First-principles data

With PBE0, we obtain for AlB2N2P (P3m1) ((0001) in-plane biaxial strain of -0.75%) a calculated band gap of 1.40 eV. With PET-MAD-S 1.6 (machine-learned potential), we obtain for RuNbN2 (P-3m1) a volume of 10.7 Å³ per atom. Calculations on D022 NbPd3 (I4/mmm) with DFT-PBEsol yield a density of states within about 0.2 eV of the Fermi level of 0.466 states/eV per atom, a mean Fermi velocity of 4.586 10⁵ m/s, a shear modulus (Hill average) of 96.04 GPa, a Young's modulus (Hill average) of 252.8 GPa, an elastic constant C11 of 309.8 GPa and an elastic constant C12 of 201.2 GPa. With DFT-PBEsol, we obtain for zinc-blende GaP (F-43m) (at 4 GPa) a volume of 19.2 Å³ per atom. As measured, GaP (F-43m) at ambient pressure has a volume of 20.24 Å³/atom (diffraction).